{"formula": "ZnAu5Ag4", "sg": "P2/m, no. 10", "case": "under uniaxial strain of -0.5% in the [100] direction", "xc": "r2SCAN", "D(E) averaged from about 0.2 eV below to about 0.2 eV above EF [states/eV per atom]": 0.264}
{"formula": "Zn2HfSiO6", "sg": "R3", "xc": "PBEsol", "conduction-band effective mass [m_0]": 0.35}
{"formula": "Gd3Pd6In2Sn3", "sg": "Pmmn", "xc": "PBE+U", "theoretical Eg sampled on the k-grid (possibly larger than the full-zone gap, set to 0 when less than 0.1 eV) [eV]": 0.00}
{"formula": "Pd2CaSrO6", "sg": "Amm2, no. 38", "case": "under uniaxial strain of -2.4% in the [010] direction", "xc": "r2SCAN", "lattice parameter along the a axis [Å]": 7.517, "cell length b [Å]": 3.064, "c-axis lattice parameter [Å]": 10.12, "calculated density [g/cm³]": 6.221, "mean distance to the closest neighbouring atom [Å]": 2.087, "shortest Pd–neighbor distance in the first coordination shell [Å]": 1.996}
{"formula": "Pd2Ir3", "sg": "I4/mmm, no. 139", "xc": "LDA", "D(E) averaged from about 0.2 eV below to about 0.2 eV above EF [states/eV per atom]": 1.403}
{"formula": "PdRh3Ni4As2P2", "sg": "Amm2", "xc": "SevenNet-l3i5 (machine-learned potential)", "mean atomic volume [Å³/atom]": 12.9}
{"formula": "chalcopyrite silver aluminum ditelluride", "case": "under 1.5 GPa", "expt.": "AgAlTe2 (chalcopyrite, I-42d) at ambient pressure: band gap = 2.2 eV", "xc": "HSE06", "theoretical smallest direct gap [eV]": 2.198}
{"formula": "MoTaSnS6", "sg": "Cm", "xc": "r²SCAN+rVV10", "mean atomic volume [Å³/atom]": 20.1}
{"formula": "C6H4ClN3", "sg": "P-1", "case": "at 0.5 GPa", "xc": "PBEsol+D3(BJ)", "remark": "doubtful", "conduction-band effective mass [m_0]": 3.74}
{"formula": "CdSnSeTe", "case": "sheet, +1% biaxial strain in its plane", "xc": "MS2", "remark": "doubtful", "ionization potential [eV]": 4.96}
{"formula": "CrTiHf2N4", "sg": "Cmmm, no. 65", "xc": "r2SCAN", "remark": "doubtful", "D(E) averaged from about 0.4 eV below to about 0.4 eV above EF [states/eV per atom]": 0.461, "DOS spin polarization near EF [%]": 8.91, "largest single-site spin moment (m_max) [μB]": 2.625}
{"formula": "C4H10N2O4", "sg": "P2_12_12_1, no. 19", "case": "under 8 GPa", "expt.": "C4H10N2O4 (P212121): a = 5.593, b = 9.827, c = 11.808 Å (diffraction, on the paper's own axes)", "xc": "r²SCAN+D3(BJ)", "lattice parameter along the a axis [Å]": 5.189, "cell length b [Å]": 9.495, "c-axis lattice parameter [Å]": 10.47, "calculated density [g/cm³]": 1.934, "mean distance to the closest neighbouring atom [Å]": 1.088, "shortest C–neighbor distance in the first coordination shell [Å]": 1.081}
{"formula": "Fe2HfB2", "sg": "I4/mmm, no. 139", "case": "biaxial ε∥ = +1.5%, (001) plane", "xc": "PBEsol", "lattice parameter along the a axis [Å]": 3.421, "c-axis lattice parameter [Å]": 8.779, "calculated density [g/cm³]": 10.08, "mean distance to the closest neighbouring atom [Å]": 2.113, "shortest Hf–neighbor distance in the first coordination shell [Å]": 2.591, "first-shell Hf bond distance (max.) [Å]": 2.783}
{"formula": "CuCaO2", "sg": "Cmmm, no. 65", "case": "under 4 GPa", "xc": "PBEsol+DMFT", "highest long-lived on-site d-electron moment in the paramagnetic (PM) phase [μB]": 0.773, "largest instantaneous d-electron local moment [μB]": 0.913}
{"formula": "Pd2V2GeSi", "sg": "Pmc2_1, no. 26", "xc": "PET-OMat-S (machine-learned potential)", "minimum optical phonon frequency ω_min at the Γ point (imaginary modes negative) [cm⁻¹]": 90.88}
{"formula": "GaNaCl3Br", "sg": "Cm, no. 8", "xc": "r2SCAN", "lattice parameter along the a axis [Å]": 9.867, "cell length b [Å]": 10.10, "c-axis lattice parameter [Å]": 7.209, "calculated density [g/cm³]": 2.579, "mean distance to the closest neighbouring atom [Å]": 2.319, "β angle of the conventional unit cell [deg]": 90.71}
{"formula": "AlRu4Nb2Ti", "sg": "R-3m, no. 166", "case": "100% unlike-species pairs, R-3m ordering", "xc": "SevenNet-l3i5 (machine-learned potential)", "mean atomic volume [Å³/atom]": 15.1}
{"formula": "Cu3FeTa4", "sg": "Pmmm, no. 47", "xc": "r2SCAN", "D(E) averaged from about 0.2 eV below to about 0.2 eV above EF [states/eV per atom]": 0.611, "DOS spin polarization near EF [%]": 39.16, "largest single-site spin moment (m_max) [μB]": 1.731}
{"formula": "CaCu2TiS4", "sg": "I222", "case": "at 3 GPa", "xc": "PET-OMat-S (machine-learned potential)", "mean atomic volume [Å³/atom]": 18.7}
{"formula": "macedonite (lead(II) titanate)", "case": "+2.25% [110]/[001] shear strain", "xc": "PBEsol", "remark": "doubtful: it relaxed to a cell whose proportions differ from the given one's by over 8%", "conduction-band effective mass [m_0]": 0.80}
{"formula": "SbGaNAs", "sg": "Pmm2", "xc": "r2SCAN", "theoretical bandgap energy [eV]": 0.00}
{"formula": "Ru2GeSi", "sg": "P2_1, no. 4", "xc": "r2SCAN", "average nearest-neighbor distance at the 13-coordinate Ru site [Å]": 2.738}
{"formula": "TiZr2C2", "sg": "Immm", "case": "+3% biaxial strain in the (001) plane", "xc": "WC", "D(E) averaged from about 0.2 eV below to about 0.2 eV above EF [states/eV per atom]": 0.532}
{"formula": "Cs4Cu2PSb", "sg": "Amm2", "xc": "PBEsol", "mean atomic volume [Å³/atom]": 34.8}